Simulation summary

- Co3FeSc2 in R-3m: PBEsol enthalpy of formation -0.4 eV/atom
- Ru3Nb2 in I4/mmm: r2SCAN enthalpy of formation -0.2 eV/atom
- Ga3NiLa in I4mm: PBEsol enthalpy of formation -0.7 eV/atom
- PdF2 in Fm-3m: LDA enthalpy of formation -1.0 eV/atom [measured: PdF2 (P42/mnm): formation enthalpy = -495 kJ/mol (at 298 K, by solution calorimetry)]